Computed values

[PBEsol+D3(BJ)] Al₄GaNP₄ [Imm2, #44]: direction-averaged hole mass m_h (harmonic mean) = 0.441 m₀
[PBEsol] LaCuGe [P6₃/mmc, #194]: density of electronic states g(E) within roughly 0.2 eV on either side of the Fermi level = 0.343 states/eV per atom
[PBEsol] CrMg₂AuN [P4/mmm, #123] (remark: not the ground state): polycrystalline shear wave velocity = 2.901 km/s, Debye temperature (elastic) = 396.9 K
[MACE-MPA-0 (machine-learned potential)] MoMnOsZn [F-43m] (remark: without LO-TO splitting): maximum zone-center phonon frequency (no LO-TO splitting) = 211 cm⁻¹
[PBEsol] Ta4Ni3 [P6/mmm]: bulk modulus K = 229 GPa
[PBEsol] CrRhAs [P-62m], spins parallel: atomic volume = 14 Å³ per atom; vs experimental value: CrRhAs (P-62m): volume = 14.58 Å³/atom (diffraction)
[r2SCAN+rVV10] Sr₂FeNbO₆ [C2/m, #12], +1.2% [010] uniaxial strain (remark: not the ground state): atomic volume = 12 Å³ per atom
[LDA] Sn₂GePb [P-6m2, #187]: density of electronic states g(E) within roughly 0.2 eV on either side of the Fermi level = 0.202 states/eV per atom
[PBEsol+DMFT] FeTe₃ [P2₁/m, #11]: largest paramagnetic-state d-shell local moment at long times = 0.660 Bohr magnetons, maximum instantaneous local moment of a d shell = 1.821 Bohr magnetons, effective mass enhancement = 1.495
[HSE06+D3] Bi₄As₂S₃ [P-3m1, #164]: atomic volume = 26 Å³ per atom
[HSE06] HfTi4C5 [R-3m]: density of electronic states g(E) within roughly 0.2 eV on either side of the Fermi level = 0.097 states/eV per atom
[r2SCAN0] Pb₂CaB₂Se₆ [C2/m, #12]: calculated E_g (direct) = 2.774 eV
[rVV10] C₁₂H₄Cl₄S₄ [P2₁/c, #14], at 3 GPa (remark: doubtful): direction-averaged hole mass m_h (harmonic mean) = 4.861 m₀
[PBEsol+D3(BJ)] C10H6Cl2N2S2 [P-1], at 2 GPa: electron effective mass = 0.87 m₀
[r2SCAN+D3(BJ)] C₂H₄O₂SSe [Pc, #7], under uniaxial strain of -3% in the [010] direction, other dimensions fixed (remark: doubtful): direction-averaged hole mass m_h (harmonic mean) = 1.514 m₀
[PBEsol] Ca2AsI [P3m1], +1.12% shear strain between [0001] and [1-100]: strain energy = -0.025 meV/atom, tangential stress = -0.021 GPa
[PET-OMat-S (machine-learned potential)] CuInSeS [P1], P1 order with 58% unlike pairs: formation energy per atom = -0.4 eV per atom
[PET-OMat-S (machine-learned potential)] HfCoSi [Pnma, #62], (001) biaxial strain, ε = -2.4%: atomic volume = 14 Å³ per atom
[MACE-MPA-0 (machine-learned potential)] TiVCr₂N₄ [P2/m, #10]: atomic volume = 9 Å³ per atom
[LDA (VWN)] WVSSe₃ [P3m1, #156]: calculated energy band gap = 0.0 eV
[r2SCAN+D3(BJ)] zinc-blende CdSe [F-43m, #216]: shear modulus (VRH average) = 14.78 GPa, VRH Young's modulus = 40.65 GPa, relative energy E_rel vs. the NiAs-type polymorph = -103.7 meV/atom, ν_H = 0.376, polycrystalline longitudinal elastic wave velocity v_l = 3.643 km/s; vs experimental value: CdSe (F-43m): Young's modulus = 53 GPa (film, on GaSb (211)B substrate, nanoindentation); CdSe (P63mc): shear modulus = 15.3 GPa, Poisson's ratio = 0.38 (polycrystal, 295 K, from pulse-echo speeds of sound), longitudinal speed of sound = 3.63 km/s
[LDA] TiPt₂Si₆ [P-3m1, #164] (remark: doubtful: it includes the strain energy of another functional's geometry): formation energy per atom = -0.4 eV per atom
[HSE06] Ba₇Y₃C₂ [Cmmm, #65] (remark: doubtful: it includes the strain energy of another functional's geometry): formation energy per atom = 0.7 eV per atom
[PBEsol] Cs₂MoI₃Br₃ [P-3m1, #164], (0001) biaxial strain, ε = -2%: magnetization M = 0.2 μB per atom